DFT results

r²SCAN gives NiPtTe10 (C2/m) a volume of 30 Å³ per atom. HSE06 predicts that TiAlCu₂ (P4/nmm) has a volume of 14 Å³ per atom. Experimentally, TiAlCu2 (Fm-3m) has a volume of 13.66 Å³/atom (diffraction).